| Crystal | Space group | System | lab value | Method | Remark | Result |
|---|---|---|---|---|---|---|
| YIn2N3 | Immm | -0.8% biaxial strain in the (001) plane | - | PET-OMat-S (machine-learned potential) | - | energy relative to the unstrained structure 1.986 meV per atom; mean biaxial stress (tension positive) -2.935 GPa |
| BaSrPdO₃ | #44 | pressurized to 6 GPa | - | PBEsol | - | computed band gap 0.36 eV |
| In₃AlGa₂As₆ | #157 | - | - | r²SCAN | - | bulk modulus B_0 64 GPa |
| Mg2Zn2S3Se | P3m1 | on the lattice of Cd2Zn2S3Se | - | PBEsol | - | single-crystal elastic constant C33 98.54 GPa; single-crystal elastic constant C44 18.90 GPa; ν (Hill average) 0.302; longitudinal wave speed c_L in a polycrystal 5.063 km/s; polycrystalline shear wave velocity 2.696 km/s; Debye characteristic temperature from elastic data 316.5 K |
| Hf₂ZrSSe₅ | #156 | (0001) plane strained biaxially by +1.6% | - | PBE+D3(BJ) | - | lowest optical phonon frequency at Γ (imaginary shown as negative) 19.78 cm^-1 |
| ordered AlW₀.₅Mo₀.₅ | #12 | - | - | PBEsol | - | volume per atom 15.0 Å³/atom |
| HfTi₂CN₂ | #107 | - | - | MACE-MPA-0 (machine-learned potential) | - | bulk modulus B_0 277 GPa |
| ordered HfS₀.₅Se₁.₅ | #156 | - | - | MACE-MPA-0+D3(BJ) (machine-learned potential) | - | lowest optical phonon frequency at Γ (imaginary shown as negative) 23.29 cm^-1 |
| 2H-gallium(III) antimonide | - | - | GaSb (zincblende, F-43m): bulk modulus = 57 GPa | PBEsol | - | bulk modulus B_0 51 GPa |
| AuCdPb₈ | #21 | - | - | AM05 | - | computed band gap 0.00 eV |
| Ta₅VN₃ | #8 | - | - | PBE | - | average DOS within approximately ±0.2 eV of the Fermi level 0.417 states/eV per atom |
| Li₂IrFeO₄ | #166 | pressurized to 3 GPa | - | PBE | doubtful: the run may have ended in a false, metastable or unconverged electronic or spin state | average DOS within approximately ±0.2 eV of the Fermi level 0.959 states/eV per atom; spin polarisation near the Fermi level 6.58 %; largest atomic spin magnetic moment 1.935 Bohr magnetons |
| HfTi5N6 | P-6m2 | - | - | MACE-MPA-0 (machine-learned potential) | - | bulk modulus B_0 265 GPa |
| NaBiRu₂O₆ | #146 | - | - | WC | - | average DOS within approximately ±0.2 eV of the Fermi level 0.529 states/eV per atom; spin polarisation near the Fermi level -28.22 %; largest atomic spin magnetic moment 1.252 Bohr magnetons |
| ordered Ge₀.₅Si₂.₅N₄ | #6 | [010] axis strained uniaxially by -3% | - | GFN1-xTB (tight binding) | - | volume per atom 11.4 Å³/atom |
| BaPbTi₂O₆ | #25 | at the lattice parameters of SrPbTi₂O₆ | - | PBE | without LO-TO splitting | highest Γ-point phonon frequency 726 cm^-1 |
| LiAlI4 | - | sheet | - | PBE | - | ΔH_f -0.94 eV per atom |
| carborundum | #187 | (0001) plane strained biaxially by +2.4% | unstrained SiC (3C (zinc blende), F-43m): highest zone-centre phonon = 797.5 cm⁻¹ (292 K, FTIR reflectance) | LDA | without LO-TO splitting | highest Γ-point phonon frequency 942 cm^-1 |
| PtLi | #221 | - | PtLi (P-6m2): volume = 13.62 Å³/atom (diffraction) | PBEsol | - | volume per atom 12.5 Å³/atom |
| InAlAsP | #160 | - | - | PBEsol | - | hole effective mass (harmonic mean over directions) 0.155 m_0 |
| SnHfO₂S | #123 | pressurized to 6 GPa | - | PBE | - | electron effective mass 0.13 m_0 |
| magnesium metastannate | #140 | - | MgSnO3 (phase not stated): optical gap = 3.38 eV (film, direct allowed, spray-deposited from 1:1 Mg:Sn solution, annealed at 500 C, Tauc plot) | PBE | - | computed band gap 1.43 eV |
| ilmenite-type ZnTiO3 | R-3 | -1.2% biaxial strain in the (11-20) plane | - | rigid-ion Morse (force field) | - | volume per atom 10.2 Å³/atom |
| Pb₃ZrHf₂O₉ | #65 | - | - | r²SCAN | - | computed band gap 2.91 eV |